| Compound | Space group | Case | Method | Remark | Result | measured |
|---|---|---|---|---|---|---|
| ZrVN₂ | Pmmm | - | DFT-PBE | - | longest Zr bond length in the first coordination shell 2.222 Å | - |
| Zr₂N₂S | P6₃/mmc | +2.25% shear strain between [1-100] and [11-20] | DFT-PBEsol | - | harmonic mean of the directional hole effective masses 0.450 m_e | - |
| TiTaW₆ | Pmmm | -0.8% biaxial strain in the (001) plane | EAM (force field) | - | E(ε) − E(0) 2.818 meV atom⁻¹; avg. in-plane stress (+ = tension) -3.480 GPa | - |
| silver monobromide | - | nanosheet | DFT-PBEsol | - | IP 6.34 eV | - |
| wurtzite CdTe | P63mc | +0.5% uniaxial strain along [1-100] | DFT-PBE | - | mean atomic volume 36.5 Å^3/atom | unstrained CdTe (F-43m): volume 34.01 Å³/atom (diffraction) |
| AlGa₅P₆ | Cm | -1% biaxial strain in the (100) plane | HSE06@PBE | - | calculated minimum direct energy gap 2.423 eV | - |
| W2S3Se | Pmn21 | - | PBE+D3(BJ) | - | mean atomic volume 18.1 Å^3/atom | - |
| AgAl | P-6m2 | +2.4% uniaxial strain along [0001], other dimensions held | DFT-PBE | - | calculated electronic band gap 0.00 eV | - |
| CoNiSi₄ | P4/mmm | -1% uniaxial strain along [001] | DFT-PBE | without LO-TO splitting | highest phonon wavenumber at q = 0 (without LO–TO splitting) 421 cm^-1 | - |
| cesium hexabromoselenate(IV) | Fm3̄m | +2.4% uniaxial strain along [111] | DFT-PBEsol | - | ε(0) 8.2 | - |
| lithium manganese dioxide | P1̄ | -1.5% biaxial strain in the (001) plane | MACE-MPA-0+D3(BJ) (machine-learned potential) | - | mean atomic volume 9.3 Å^3/atom | unstrained LiMnO2 (Pmmn): volume 9.26 Å³/atom (diffraction) |
| Li₂PtZn | P4/mmm | - | DFT-PBEsol | doubtful | mean atomic volume 13.4 Å^3/atom | - |
| Li₃Ag₃Cl₅Br | P3m1 | - | DFT-PBEsol | - | mean atomic volume 18.8 Å^3/atom | - |
| TaWSSe3 | P3m1 | -0.75% biaxial strain in the (0001) plane | optB88-vdW | - | mean atomic volume 21.1 Å^3/atom | - |
| MnCuCd₂ | P4/mmm | +2.4% biaxial strain in the (001) plane | DFT-PBE | doubtful | E(ε) − E(0) 1.602 meV atom⁻¹ | - |
| NbW₂Mo | P2/m | +2% biaxial strain in the (001) plane | DFT-PBEsol | - | mean atomic volume 16.3 Å^3/atom | - |
| LiRuCd₂ | Fm3̄m | - | DFT-PBE | - | K0 86 GPa | - |
| BaAg₂ZrTe₄ | Cmm2 | - | DFT-r2SCAN | - | min. optical phonon freq. at Γ (imag. as negative) 27.41 cm^-1 | - |
| zirconium titanate | Pmma | -4.5% biaxial strain in the (001) plane, other dimensions held | DFT-PBE | - | calculated minimum direct energy gap 2.524 eV | unstrained ZrTiO4 (alloy, Pbcn): band gap 3.65 eV (diffuse reflectance at room temperature) |
| 6H-carborundum | - | +4.5% biaxial strain in the (0001) plane | GFN1-xTB (tight binding) | - | harmonic mean of the directional hole effective masses 0.758 m_e; E(ε) − E(0) 64.20 meV atom⁻¹; avg. in-plane stress (+ = tension) 18.72 GPa | unstrained SiC (6H, P63mc): hole mass 1 m_e |
| WReS3Te | - | sheet | DFT-r2SCAN | - | mean density of states in a window of roughly ±0.2 eV centred on EF 0.499 states/eV per atom | - |
| Cs₂PbSnI₆ | P4/m | -1.2% biaxial strain in the (001) plane | DFT-PBEsol | - | strain along the (001) plane normal 0.573 % | - |
| ZrSi₂O₆ | C222 | at 6 GPa | HSE06@PBE | - | calculated minimum direct energy gap 7.060 eV | - |
| BaSnS₂ | P2₁/c | - | rev-vdW-DF2 | - | electron effective mass m* 0.73 m_e | - |
| VTiCN | R3m | -1.5% uniaxial strain along [0001], other dimensions held | PET-OMAD-S (machine-learned potential) | - | E(ε) − E(0) 3.035 meV atom⁻¹; tension-positive uniaxial stress -7.209 GPa | - |
| indium orthovanadate | P4̄2₁m | - | DFT-PBE | - | calculated electronic band gap 0.84 eV | - |
| V₂NbN₃ | P6̄ | +0.75% biaxial strain in the (0001) plane | DFT-PBEsol | - | calculated electronic band gap 0.00 eV | - |
| CaYSbS | P4/mmm | - | SevenNet-0 (machine-learned potential) | - | K0 52 GPa | - |
| RuNi | C2/m | - | DFT-PBEsol | - | mean atomic volume 11.9 Å^3/atom | - |
| Ga3AlO6 | Cm | at 8 GPa | HSE06@PBE | - | calculated minimum direct energy gap 4.715 eV | Al0.5Ga1.5O3 (alloy, monoclinic beta, C2/m): band gap 5.15 eV (film, XPS energy loss onset) |
| CaF2-type platinum dialuminide | - | - | DFT-PBEsol | - | mean density of states in a window of roughly ±0.2 eV centred on EF 0.393 states/eV per atom; Fermi-surface average of vF 9.940 10⁵ m/s; Voigt–Reuss–Hill shear modulus 41.80 GPa; E_Hill 114.0 GPa; c11 186.9 GPa; c12 116.1 GPa | - |
| w-boron nitride | - | +2.25% shear strain between [1-100] and [11-20] | DFT-PBEsol | - | min. optical phonon freq. at Γ (imag. as negative) 466.6 cm^-1 | - |